Mo3As5 (#8) / r2SCAN+rVV10 / magnetic moment: 0.00 μB/atom
ScAlTiO5 (#58) / DFT-r2SCAN / magnetic moment: 0.00 μB/atom
NaMnAs (#129) / DFT-r2SCAN / magnetic moment: 0.00 μB/atom
Os5Ir2B7 (#187) / DFT-r2SCAN / magnetic moment: 0.00 μB/atom
RaBa4SrIn4NOF25 (#6) / DFT-r2SCAN / magnetic moment: 0.00 μB/atom
PtAgC (#12) / DFT-r2SCAN / magnetic moment: 0.00 μB/atom
La2NiMnO6 (#9) / r2SCAN+U / magnetic moment: 0.00 μB/atom [expt.: La2NiMnO6 (P21/c): saturation moment per atom = 0.424 μB (polycrystal, magnetisation at 5 K and 5 T)]
La2RhSe (#194) / DFT-r2SCAN (remark: the magnetic order is undecided) / magnetic moment: 0.06 μB/atom
PtVSbS6 (#149) / r2SCAN+rVV10 (remark: the magnetic order is undecided) / magnetic moment: 0.00 μB/atom
TaFeRuAl (F-43m) / r2SCAN+rVV10 / magnetic moment: 0.00 μB/atom
FeCoIrPt (P4mm) / DFT-r2SCAN / magnetic moment: 0.00 μB/atom
VPt2Sb3 (Cm) / r2SCAN+rVV10 / magnetic moment: 0.03 μB/atom
BaCoInO4 (#33) / r2SCAN+U / magnetic moment: 0.57 μB/atom
YMgCo2 (#51) / DFT-r2SCAN / magnetic moment: 0.80 μB/atom
Na2LaSe (#129) / DFT-PBEsol / magnetic moment: 0.00 μB/atom
HgTe (#58) / r2SCAN+rVV10 / magnetic moment: 0.00 μB/atom
SrZrO3 (#148) / DFT-r2SCAN / magnetic moment: 0.00 μB/atom
BaLaMnF7 (#14) / r2SCAN+U (remark: the magnetic order is undecided) / magnetic moment: 0.50 μB/atom
Ba2SmMgN3 (#62) / DFT-r2SCAN (remark: 4f moments left out) / magnetic moment: 0.00 μB/atom
Al6TaV3O16 (#1) / DFT-HSE06 (remark: the magnetic order is undecided) / magnetic moment: 0.08 μB/atom
RuI3 (#189) / DFT-r2SCAN / magnetic moment: 0.00 μB/atom
Co2NiZnGa2 (#164) / DFT-r2SCAN / magnetic moment: 0.00 μB/atom
GaCrMoTe4 (#8) / r2SCAN+rVV10 (remark: the magnetic order is undecided) / magnetic moment: 0.43 μB/atom
AlCrGeSe5 (#13) / r2SCAN+rVV10 (remark: the magnetic order is undecided) / magnetic moment: 0.00 μB/atom